Calculated properties

Pd4Au in C2/m was studied in HSE06, where its calculated VBM–CBM gap equals 0.0 eV.
Within r2SCAN, L12 Fe3Pt in Pm-3m is found to have a density of electronic states g(E) within roughly 0.2 eV on either side of the Fermi level of 0.943 states/eV per atom, an average Fermi velocity of 3.087 10⁵ m/s, a spin polarization near the Fermi level of -79.45 % and a max. atomic spin moment ms of 3.089 Bohr magnetons. When it is measured, the ordered moment is 2.7 μB (for Fe).
Within r2SCAN, Ge1 Ir1 Si1 Ti1 in Cmmm, no. 65 is found to have a formation energy from the elements of -0.3 eV/atom.
ZrS in P4/nmm (+1.6% biaxial strain in the (110) plane, other dimensions held) was studied in rev-vdW-DF2 (remark: doubtful), where its average Fermi velocity equals 4.613 10⁵ m/s.
Within HSE06+BSE, MgO₂ (magnesium peroxide) in Cmcm, no. 63 is found to have a lowest direct exciton binding energy of 3.251 eV.
NbTi3CN3 in P3m1 was studied in PET-OMat-S (machine-learned potential), where its formation energy from the elements equals -1.1 eV/atom.
Au5 Bi1 F8 in C2/m, no. 12 was studied in SOGGA11 (remark: doubtful: it includes the strain energy of another functional's geometry), where its formation energy from the elements equals -0.7 eV/atom.
Within TM, Au1 Li1 Ni6 Pt4 in I4/mmm, no. 139 (keeping the Pt₄Pd₆LiAu lattice) is found to have a density of electronic states g(E) within roughly 0.4 eV on either side of the Fermi level of 1.230 states/eV per atom, a spin polarization near the Fermi level of -57.56 % and a max. atomic spin moment ms of 0.855 Bohr magnetons.
Within PBEsol, Al1 As2 Ga2 In3 P4 in C2, no. 5 is found to have a formation energy from the elements of -0.3 eV/atom.
Hf1 K2 O6 Te1 in Fm3̄m, no. 225 (uniaxially strained by +2.4% along [001]) was studied in r2SCAN+D3(BJ), where its static εr equals 18.
Ge1 N4 O2 Si3 in P1, no. 1 was studied in r2SCAN+D3(BJ), where its average high-frequency dielectric constant equals 3.344 and its direction-averaged n(0) equals 1.829.
Within HSE06, Ge1 Ir1 Pd1 in P6₃mc, no. 186 is found to have a density of electronic states g(E) within roughly 0.2 eV on either side of the Fermi level of 0.309 states/eV per atom.
Mg2 Ni1 O3 in Immm, no. 71 was studied in r2SCAN, where its max. atomic spin moment ms equals 1.636 Bohr magnetons.
Al1 Mo2 Rh1 in Pmmm, no. 47 was studied in LDA, where its formation energy from the elements equals -0.3 eV/atom.
Within PET-OMat-S (machine-learned potential), tetragonal SiS2 in I-42d (-0.8% biaxial strain in the (001) plane) (remark: without LO-TO splitting) is found to have a highest phonon wavenumber at q = 0 (without LO–TO splitting) of 528 cm^-1. Measurements on unstrained SiS2 (bulk chain structure of edge-sharing tetrahedra, Ibam) find a highest zone-centre phonon of 630 cm⁻¹ (Raman).
Hg1 Mg1 O2 in C2/c, no. 15 was studied in SevenNet-l3i5 (machine-learned potential) (remark: without LO-TO splitting), where its highest phonon wavenumber at q = 0 (without LO–TO splitting) equals 617 cm^-1.
YCuIn3 in I4mm was studied in PBEsol, where its bulk resistivity at room temperature equals 21 uOhm cm.
Within r2SCAN, RbCu3Se2 in P-3m1 (remark: without LO-TO splitting) is found to have a highest phonon wavenumber at q = 0 (without LO–TO splitting) of 339 cm^-1.
Within HSE06, TiNb2Si2C5 in P3m1 is found to have a calculated VBM–CBM gap of 0.0 eV.
Be4 Mg2 S3 Se3 in P3m1, no. 156 was studied in PBEsol+D3(BJ), where its electron band mass equals 0.61 m_0.
Within PBEsol, Cu4 Sn1 Te4 in I4̄2m, no. 121 is found to have a density of electronic states g(E) within roughly 0.2 eV on either side of the Fermi level of 0.411 states/eV per atom, a modulus of rigidity (Hill average) of 16.10 GPa, a polycrystalline Young's modulus (Hill) of 44.06 GPa, a c11 of 64.03 GPa, a c12 of 46.52 GPa and a c13 of 50.34 GPa.
Within PET-OMAD-S+D3(BJ) (machine-learned potential), ZrSSe in P21/m is found to have a total energy with respect to the P3m1 structure of 1.28 meV/atom.
Within r2SCAN+D3(BJ)-ATM, Al3 Ru1 in P4₂/mnm, no. 136 is found to have a mean atomic volume of 17 Å3/atom.
Au2 In1 Zn3 in P4̄m2, no. 115 was studied in PBEsol (remark: doubtful), where its density of electronic states g(E) within roughly 0.2 eV on either side of the Fermi level equals 0.319 states/eV per atom.